When PbHg4SeTe4 in R3m, no. 160 is calculated with LDA, the volume is 34.5 Å³/atom.
When Cd2AsBr in R3m, no. 160 is calculated with LDA, the volume is 28.8 Å³/atom.
We ran PBE on Ba3Nb2SnO9 in P4/mmm, no. 123 (pressure: 4 GPa) and found that its volume is 13.9 Å³/atom.
We ran PBE on InGaAsSb in Pmm2, no. 25 and found that its volume is 29.9 Å³/atom.
We ran PBE on CoNiSi2Ge2 in R-3m and found that its volume is 14.3 Å³/atom.
When La5Mn4AuAl15 in I4mm, no. 107 is calculated with PBE, the volume is 20.8 Å³/atom.
When ScAlO3 in Cm, no. 8 ([001] axis strained uniaxially by -3.6%) is calculated with PBEsol, the volume is 10.9 Å³/atom. When unstrained ScAlO3 (Pnma) is measured, the volume is 9.30 Å³/atom (283 K, diffraction).
We ran PBE on AlInO3 in R-3c, no. 167 and found that its volume is 10.3 Å³/atom.
When ordered Ga0.5Al0.5P in Cm, no. 8 ((001) in-plane biaxial strain of +0.8%) is calculated with GFN1-xTB (tight binding), the volume is 22.1 Å³/atom.
We ran vdW-DF on Hf2ZrVO8 in Cmmm and found that its volume is 12.5 Å³/atom.
When SnGeSeTe in R3m, no. 160 ((0001) in-plane biaxial strain of -3%) is calculated with PBEsol, the volume is 25.6 Å³/atom.
We ran PBE on Ir4C in Pm-3m and found that its volume is 13.5 Å³/atom.
When MoSeTe in Pm, no. 6 ([001] axis strained uniaxially by +0.5%) is calculated with rev-vdW-DF2, the volume is 23.1 Å³/atom.
We ran rigid-ion Morse (force field) on tetragonal perovskite SrZrO3 ([110] axis strained uniaxially by -2%) and found that its volume is 13.9 Å³/atom. Measurements on unstrained SrZrO3 (Pnma) find a volume of 13.79 Å³/atom (diffraction).
We ran MACE-MPA-0+D3(BJ) (machine-learned potential) on Al4TeSeS2 in P3m1, no. 156 and found that its volume is 24.1 Å³/atom.
We ran PBEsol on Zn4SnSiO8 in I-4, no. 82 and found that its volume is 12.3 Å³/atom.